Task: estimate the r²SCAN result for Zn$_{4}$Se$_{3}$Te (R3m).
Answer: harmonic mean of the directional hole effective masses 0.297 mₑ

Q: What does r2SCAN-L give for SnPb4S2Te3 (Cm)?
A: The heat of formation is -0.5 eV per atom.

Task: estimate the GGA-PBEsol result for Au$_{5}$Pt (Cmmm) ((100) in-plane biaxial strain of -2.4%).
Answer: near-Fermi-level density of states (DOS, window half-width ≈ 0.2 eV) 0.291 states/eV per atom, E(ε) − E(0) 9.936 meV/atom and average in-plane stress (σ$_{xx}$ + σ$_{yy}$)/2 (tensile > 0) -4.567 GPa

Task: estimate the TM result for ZnRhTi (P$\bar{3}$m1).
Answer: heat of formation -0.6 eV per atom

Task: estimate the PET-OMAD-S (machine-learned potential) result for ZrSnICl$_{5}$ (P1).
Answer: bulk modulus 12 GPa

Task: estimate the LDA result for LuAuO2 (P63/mmc).
Answer: harmonic mean of the directional hole effective masses 0.595 mₑ

Task: estimate the PET-OMAD-S (machine-learned potential) result for Ti3Ag2Ga (P4/mmm).
Answer: average volume per atom 16 Å3/atom

Task: estimate the PET-OMAD-S (machine-learned potential) result for Al$_{4}$CuSi (R$\bar{3}$m).
Answer: minimum optical phonon frequency ω$_{min}$ at the Γ point (imaginary modes negative) 94.75 cm⁻¹

Q: What does PET-MAD-S 1.6 (machine-learned potential) give for AlGeP (P3m1)?
A: The minimum optical phonon frequency ω$_{min}$ at the Γ point (imaginary modes negative) is 72.56 cm⁻¹.

Task: estimate the r²SCAN result for Cu$_{4}$SrBa$_{3}$Sb$_{4}$ (C2/m).
Answer: average nearest-neighbor distance around Ba (CN = 12) 3.555 Å and average nearest-neighbor distance around Sr (CN = 12) 3.494 Å

Task: estimate the PET-OMat-S (machine-learned potential) result for Co2ZrGe2 (I4/mmm) (-1.6% biaxial strain in the (110) plane).
Answer: average volume per atom 14 Å3/atom

Task: estimate the GGA-PBEsol result for Cu$_{2}$Rh$_{4}$Zr$_{5}$Hf (I4mm).
Answer: bulk modulus 164 GPa

Task: estimate the GGA-PBEsol result for Ca$_{2}$SrF$_{6}$ (P$\bar{3}$1m) ((0001) in-plane biaxial strain of +1.6%).
Answer: E(ε) − E(0) 1.826 meV/atom and average in-plane stress (σ$_{xx}$ + σ$_{yy}$)/2 (tensile > 0) 1.115 GPa

Task: estimate the GGA-PBEsol result for Fe$_{3}$Ge (Fm$\bar{3}$m) (remark: without LO-TO splitting).
Answer: highest phonon wavenumber at q = 0 (without LO–TO splitting) 268 cm⁻¹

Q: What does PET-OMat-S (machine-learned potential) give for Zr$_{2}$Y$_{4}$C$_{5}$N (Cm)?
A: The transverse wave speed c$_{T}$ in a polycrystalline solid is 3.956 km s⁻¹ and the Debye temperature from elastic wave velocities is 531.6 K.

Task: estimate the WC result for InPO2S2 (P1).
Answer: electron band mass 0.56 mₑ

Q: What does GGA-PBEsol give for FrNa2I2Br (Cm) (remark: without LO-TO splitting)?
A: The highest phonon wavenumber at q = 0 (without LO–TO splitting) is 169 cm⁻¹.

Task: estimate the r²SCAN result for B4 Ti1 Y1 (P6/mmm) (in the YZrB4 lattice).
Answer: ρ(300 K) 11 micro-ohm cm

Task: estimate the GGA-PBEsol result for Pt3Au2 (P-3m1) (remark: without LO-TO splitting).
Answer: highest phonon wavenumber at q = 0 (without LO–TO splitting) 165 cm⁻¹

Q: What does PBEsol+DMFT give for In$_{2}$RhY (Cmcm) ((100) in-plane biaxial strain of +0.8%)?
A: The maximum PM-phase persistent d-shell moment is 0.000 μ_B, the largest instantaneous d-shell magnetic moment is 1.148 μ_B and the quasiparticle mass enhancement factor m*/m$_{b}$ is 1.025.

Q: What does HSE06 give for SnFe$_{2}$Ge (Immm) (remark: doubtful: it relaxed to a cell whose proportions differ from the given one's by over 8%)?
A: The near-Fermi-level density of states (DOS, window half-width ≈ 0.4 eV) is 0.196 states/eV per atom.

Q: What does MGGAC give for Li$_{2}$Rb$_{2}$SSe (P4mm) (at the lattice parameters of K$_{2}$Li$_{2}$SSe)?
A: The computed energy gap is 4.0 eV.

Q: What does HSE06 give for HgCu$_{2}$SiS$_{4}$ (I$\bar{4}$2m)?
A: The harmonic mean of the directional hole effective masses is 0.544 mₑ.

Task: estimate the r²SCAN result for BaSrNb4O12 (P2/m).
Answer: average volume per atom 14 Å3/atom

Experimentally, unstrained TaCo3 (Pm-3m) has a volume of 12.36 Å³/atom (diffraction).
Task: estimate the r²SCAN result for L12 TaCo3 (Pm-3m) (+1.5% biaxial strain in the (001) plane).
Answer: average volume per atom 12 Å3/atom

Q: What does RS-DDH give for In$_{2}$TeS$_{4}$ (C2/m)?
A: The computed minimum vertical band gap is 2.071 eV.

Q: What does r²SCAN give for Y2FeZnO6 (R-3) (on the lattice of La2FeZnO6) (remark: doubtful)?
A: The minimum optical phonon frequency ω$_{min}$ at the Γ point (imaginary modes negative) is -151.3 cm⁻¹.

Task: estimate the PET-OMat-S (machine-learned potential) result for Co$_{2}$YSi$_{2}$ (I4/mmm).
Answer: heat of formation -0.8 eV per atom

Q: What does PET-OMat-S (machine-learned potential) give for Cr$_{2}$SrC$_{2}$ (I4/mmm) ((001) in-plane biaxial strain of +0.5%) (remark: without LO-TO splitting)?
A: The highest phonon wavenumber at q = 0 (without LO–TO splitting) is 585 cm⁻¹.

Task: estimate the MN12-SX result for AgNi$_{4}$Zr (F$\bar{4}$3m) ((001) in-plane biaxial strain of -1.2%).
Answer: near-Fermi-level density of states (DOS, window half-width ≈ 0.2 eV) 0.315 states/eV per atom

Task: estimate the rVV10 result for iron digermanide (P4$_{2}$/mnm) (remark: doubtful: it includes the strain energy of another functional's geometry).
Answer: heat of formation 0.0 eV per atom

Q: What does GGA-PBEsol give for Na$_{2}$SiP$_{2}$ (Ibam) (remark: doubtful)?
A: The average high-frequency dielectric constant is 6.983 and the n$_{avg}$ (long-wavelength limit, mean over directions) is 2.643.